Simulation summary

With HSE06, we obtain for ordered Sc0.625Al0.375N (R-3m, No. 166) a volume of 10.1 Å³/atom. Calculations on ordered Cs0.5K0.5AuSe (Amm2, No. 38) with optB88-vdW yield a volume of 32.6 Å³/atom. With TM, we obtain for MgCd2Te3 (Cmc21, No. 36) (ε_[001] = -0.75%, uniaxial) a volume of 33.9 Å³/atom. With PET-OMat-S (machine-learned potential), we obtain for WRh (Pmma, No. 51) (-1.2% equibiaxial strain in (010)) a volume of 14.7 Å³/atom. Calculations on TiPtAl2 (P4/mmm, No. 123) with GGA-PBEsol yield a volume of 15.0 Å³/atom. Calculations on ordered Mg0.5Zn0.5Se0.5S0.5 (P1, No. 1) with PET-MAD-S 1.6 (machine-learned potential) yield a volume of 22.3 Å³/atom. Calculations on HfSn3Zr4P2 (Fmmm, No. 69) with HISS yield a volume of 24.1 Å³/atom. With r²SCAN, we obtain for Be2AsN3 (Cmc21, No. 36) (under an applied pressure of 10 GPa) a volume of 8.2 Å³/atom. With PET-OMAD-S (machine-learned potential), we obtain for YAlO3 (P21/m, No. 11) a volume of 13.3 Å³/atom. In the lab, YAlO3 (P63/mmc) shows a volume of 12.34 Å³/atom (diffraction). Calculations on ScZrRu2 (Fm-3m, No. 225) with SG4 yield a volume of 16.4 Å³/atom. With r2SCAN+SOC, we obtain for Mo2Ag2Cu (I4mm) (at 12 GPa) a volume of 14.4 Å³/atom. Calculations on V6Zn2C (I4/mmm) with vdW-DF3-opt1 yield a volume of 12.4 Å³/atom. Calculations on Cu2AuAsSe4 (I-42m, No. 121) with HSE03 yield a volume of 22.8 Å³/atom. Calculations on ordered In0.5Ga0.5Se0.25S0.5Te0.25 (Cm, No. 8) with HSE06+D3(BJ) yield a volume of 25.7 Å³/atom. Calculations on Al3B2P3As2 (R3m, No. 160) (+1.5% equibiaxial strain in (0001)) with GGA-PBEsol yield a volume of 18.0 Å³/atom. Calculations on Sc4HfTiIn6 (I4/mmm) (+0.75% biaxial strain in the (001) plane) with HSE06 (remark: doubtful) yield a volume of 21.9 Å³/atom. With r²SCAN, we obtain for RbLaF4 (P4/mmm) a volume of 18.2 Å³/atom. As measured, RbLaF4 (Pnma) has a volume of 16.84 Å³/atom (295 K, diffraction). With LAK, we obtain for ordered MgS0.5Te0.5 (R3m, No. 160) (+4.5% equibiaxial strain in (0001)) a volume of 30.0 Å³/atom. With r²SCAN, we obtain for Co3RhSi8 (Pm-3m) a volume of 13.1 Å³/atom. Calculations on Na3Ba2CaP2Bi (Amm2, No. 38) with AM05 yield a volume of 28.7 Å³/atom. With MACE-MPA-0 (machine-learned potential), we obtain for YZnIn2 (C2/m, No. 12) a volume of 23.1 Å³/atom. Calculations on YNbO4 (P2/c, No. 13) with GGA-PBEsol yield a volume of 12.0 Å³/atom. Experiment gives YNbO4 (C2/c) a volume of 12.36 Å³/atom (diffraction). Calculations on Ba3Ta2O8 (R-3m, No. 166) with HSE06 yield a volume of 17.6 Å³/atom. Calculations on V2Pt3Pd (Pmm2, No. 25) with r²SCAN yield a volume of 14.3 Å³/atom. With r²SCAN, we obtain for BaWO4 (I41/amd, No. 141) a volume of 19.3 Å³/atom. Calculations on HfZr2NbN4 (I4/mmm) with PET-OMat-S (machine-learned potential) yield a volume of 11.7 Å³/atom. Calculations on LaScCu2Ga2 (P-3m1) (at 3 GPa) with r²SCAN yield a volume of 18.7 Å³/atom. Calculations on WMoPtNi (Pmmm, No. 47) with SCAN yield a volume of 13.9 Å³/atom. Calculations on Rh7Al (Fm-3m, No. 225) with optB86b-vdW yield a volume of 13.7 Å³/atom. With PET-MAD-S 1.6 (machine-learned potential), we obtain for NaHfS2 (R-3m, No. 166) a volume of 19.3 Å³/atom. Calculations on InGa2P3 (I-4m2) (-1.2% biaxial strain in the (001) plane) with r²SCAN yield a volume of 21.7 Å³/atom. Calculations on ordered Sn0.5Ge0.5O2 (P-421m, No. 113) with GGA-PBEsol yield a volume of 10.8 Å³/atom.